Calculated properties

Y2O3 (C2/m) by DFT-HSE06 → theoretical band gap 5.80 eV [lab value: Y2O3 (Ia-3): band gap = 5.6 eV (approximate)]
Ni2CuIn (P4/mmm), on the lattice of Pd2CuIn by DFT-PBEsol → theoretical band gap 0.00 eV
cubic GeSe by PBEsol0 (remark: doubtful: the k-points may have missed a band edge, or a crossing of bands) → theoretical band gap 0.78 eV [lab value: GeSe (Pnma): band gap = 1.2 eV (optical)]
W2S3Te (P3m1), +2% uniaxial strain along [11-20] by vdW-DF2 → theoretical band gap 0.00 eV
cubic BAs (F-43m), +1.12% shear strain between [110] and [001] by DFT-HSE06 → theoretical band gap 1.81 eV [lab value: unstrained BAs (cubic (zinc blende), F-43m): band gap = 1.82 eV (single crystal, 300 K, UV-visible absorption)]
GeSn3O8 (Pmmm) by DFT-r2SCAN (remark: doubtful: two programs disagree under PBEsol) → theoretical band gap 1.54 eV
Sr3VAsO8 (R3m) by PBE0 → theoretical band gap 6.33 eV
MgZnO2 (P4/mmm) by DD-r2SCANH → theoretical band gap 4.52 eV [lab value: Mg0.5Zn0.5O (alloy): band gap = 4.5 eV (film)]
CoPt4 (I4/m) by OFR2 → theoretical band gap 0.00 eV
Ba4Tl3InBi4 (Cm), on the lattice of Ba4Tl3InSb4 by DFT-HSE06 → theoretical band gap 0.92 eV
WTiSi2C4 (P3m1) by r2SCAN+SOC → theoretical band gap 0.00 eV
gurimite (Ba3V2O8), -1% biaxial strain in the (0001) plane by DFT-r2SCAN → theoretical band gap 4.21 eV [lab value: unstrained Ba3V2O8 (rhombohedral, R-3m): optical gap = 4.0 eV (fundamental absorption boundary, optical absorption)]
PbCdSSe (P63mc) by DFT-HSE06 → theoretical band gap 1.92 eV
Rb2TlPO4 (Imm2), on the lattice of K2TlPO4 by DFT-HSE06 → theoretical band gap 5.13 eV
Sr2CdO3 (I4/mmm) by r2SCANh → theoretical band gap 2.70 eV
chalcopyrite CuAlTe2, +3% biaxial strain in the (100) plane, other dimensions held by DFT-r2SCAN → theoretical band gap 1.33 eV [lab value: unstrained CuAlTe2 (I-42d): band gap = 2.06 eV]